Simulation summary

Calculations on anatase-type O2Zr with PBEsol yield a static dielectric constant of 16. Experiment gives O2Zr (phase not stated) a static permittivity of 25.

With WC, we obtain for C2Ge3Si4Sn (space group Cm, #8) a density of states within about 0.2 eV of the Fermi level of 0.117 states/eV per atom.

Calculations on Mo3O12W (space group Pm, #6) (-1.2% axial strain in the [100] direction) with HSE06@PBE yield a calculated smallest direct gap of 3.553 eV.

Calculations on ReS2Te2V (space group P-6m2, #187) (biaxially strained by +1% in the (0001) plane) with PBE+D3(BJ) yield a lattice constant a of 3.293 Å, a lattice constant c of 12.18 Å, a density of 8.075 g/cm³, a mean distance to the nearest neighbour of 2.541 Å, a shortest distance from V to its first shell of neighbours of 2.373 Å and a longest distance from V to its first shell of neighbours of 2.373 Å.

Calculations on Mg2STe (space group R3m, #160) with r2SCAN yield a bulk modulus of 46 GPa.

With LDA, we obtain for BaCl4Sr (space group P4/mmm, #123) a lowest optical phonon at the zone centre (negative if imaginary) of 73.56 cm⁻¹.

Calculations on Ba2BiSbO6 (space group R-3) (-0.8% biaxial strain in the (10-10) plane) with MACE-MPA-0 (machine-learned potential) yield an energy relative to the unstrained cell of 1.092 meV/atom and a mean in-plane stress, positive in tension of -1.353 GPa.

Calculations on Ge5N8Si (space group R-3m, #166) ((0001) biaxial strain, ε∥ = +3%, ε⊥ = 0) with PBEsol yield an energy relative to the unstrained cell of 31.82 meV/atom and a mean in-plane stress, positive in tension of 16.65 GPa.

Calculations on Cu2InO4Sc (space group C2/m, #12) (biaxially strained by -4.5% in the (010) plane) with PBEsol yield a volume of 13 Å³/atom.

With r2SCAN, we obtain for NbMoPt2 (space group Pmm2) a volume of 16 Å³/atom.

With PET-OMAD-S (machine-learned potential), we obtain for GeWZr (space group Ima2, #46) (remark: without LO-TO splitting) a highest zone-center phonon frequency of 299 cm-1.

Calculations on As4CdGeP2 (space group P-6m2, #187) (at p = 12 GPa) with PBEsol yield a lattice constant a of 3.461 Å, a lattice constant c of 12.86 Å, a density of 6.804 g/cm³, a mean distance to the nearest neighbour of 2.511 Å, a shortest distance from Ge to its first shell of neighbours of 2.598 Å and a longest distance from Ge to its first shell of neighbours of 2.598 Å.

With PBEsol, we obtain for AlInN2 (space group P3m1, #156) (biaxially strained by +1% in the (0001) plane) a mean electron effective mass of 0.14 m_e.

With LDA, we obtain for BiZn (space group Pbca, #61) a calculated band gap of 0.0 eV.

Calculations on rutile F2Mg (space group P4_2/mnm, #136) ([110] axis strained by +1.6%, remaining dimensions unchanged) with r2SCAN yield a calculated smallest direct gap of 7.698 eV. In the lab, unstrained F2Mg (P42/mnm) shows a band gap of 12.4 eV (reflectance).

With PBE+D3(BJ), we obtain for In4S3Se3 (space group P2/m) (remark: doubtful: the gap is so narrow that the bands may be crossed or inverted) a calculated band gap of 0.1 eV.

Calculations on Ge2O8SiZr (space group P3, #143) with PBE yield a formation energy of -2.2 eV/atom.

Calculations on MnO6Sr2V (space group Fm-3m, #225) with TPSS (remark: doubtful: it includes the strain energy of another functional's geometry) yield a formation energy of -2.6 eV/atom.

With MACE-MPA-0 (machine-learned potential), we obtain for Ag3LaMn2 (space group P6/mmm, #191) a lowest optical phonon at the zone centre (negative if imaginary) of 36.53 cm⁻¹.

With GW (G0W0 from PBEsol), we obtain for C4PbSi3 (space group P3m1, #156) (+1.5% axial strain in the [11-20] direction) a calculated band gap of 0.8 eV.

With PBE+rVV10L, we obtain for CdF12Pt2Zn (space group P-1, #2) (remark: doubtful) a mean electron effective mass of 2.16 m_e.

Calculations on SSeSn (space group Cm, #8) (-2% axial strain in the [010] direction) with PBE+D3(BJ) yield a hole mass (harmonic mean over directions) of 0.517 m_e.

With PBEsol, we obtain for MgO6Sn2Zn (space group R3, #146) (biaxially strained by +3.6% in the (0001) plane) a hole mass (harmonic mean over directions) of 1.929 m_e and a mean in-plane stress, positive in tension of 11.53 GPa.

With PBE+D3(BJ), we obtain for ReSeTe (space group P-6m2) a lattice constant a of 3.390 Å, a lattice constant c of 13.00 Å, a density of 10.08 g/cm³ and a mean distance to the nearest neighbour of 2.613 Å.